DFT (PBE) run on alpha-Si3N4 (space group P31c), +1% biaxial strain in the (0001) plane finished: mean atomic volume = 10.8 Å^3/atom; vs measured: unstrained Si3N4 (P31c): volume = 10.49 Å³/atom (diffraction)
SevenNet-0 (machine-learned potential) run on KLiNb2O6 (space group No. 155), under 12 GPa finished: mean atomic volume = 11.6 Å^3/atom
DFT (r2SCAN) run on Zr2TiVSi4 (space group Pmm2) finished: mean atomic volume = 16.3 Å^3/atom
GFN1-xTB (tight binding) run on W2Se3S (space group Pm) finished: mean atomic volume = 18.2 Å^3/atom
vdW-DF-C09 run on Ga5ScN6 (space group Cm) finished: mean atomic volume = 12.1 Å^3/atom
DFT (PBE) run on HfSnS4 (space group Cmmm), at 1 GPa finished: mean atomic volume = 23.1 Å^3/atom
DFT (PBE) run on 2H-InAs finished: mean atomic volume = 29.6 Å^3/atom; vs measured: InAs (F-43m): volume = 27.79 Å³/atom (diffraction)
PET-MAD-S 1.6+D3(BJ) (machine-learned potential) run on alpha-PbO2-type TiO2, under biaxial strain of -0.5% in the (010) plane finished: mean atomic volume = 10.1 Å^3/atom; vs measured: unstrained TiO2 (P42/mnm): volume = 10.39 Å³/atom (300 K, diffraction)
DFT (PBEsol) run on alpha-cristobalite-like CO2, under biaxial strain of -1.2% in the (001) plane finished: mean atomic volume = 7.4 Å^3/atom; vs measured: unstrained CO2 (Pa-3): volume = 14.82 Å³/atom (150 K, diffraction)
DFT (r2SCAN) run on Cd2AsI (space group P-6m2) finished: mean atomic volume = 27.4 Å^3/atom
DFT (PBE) run on Nd3Mn20Ge6 (space group Fm-3m) finished: mean atomic volume = 14.9 Å^3/atom
MACE-MPA-0 (machine-learned potential) run on Pb3Se2Te (space group No. 164), under biaxial strain of -0.75% in the (0001) plane finished: mean atomic volume = 31.7 Å^3/atom
DFT (PBEsol) run on NbMoN2 (space group Imm2) finished: mean atomic volume = 10.3 Å^3/atom
PET-OMat-S (machine-learned potential) run on ordered Sn0.5Ge0.5 (space group No. 187), under biaxial strain of +3% in the (11-20) plane finished: mean atomic volume = 31.4 Å^3/atom
DFT (PBE) run on ZrWGe4 (space group P2), +1.5% biaxial strain in the (001) plane finished: mean atomic volume = 17.1 Å^3/atom
DFT (PBEsol) run on Li2PbGeS4 (space group No. 82), under biaxial strain of -3% in the (001) plane finished: mean atomic volume = 23.2 Å^3/atom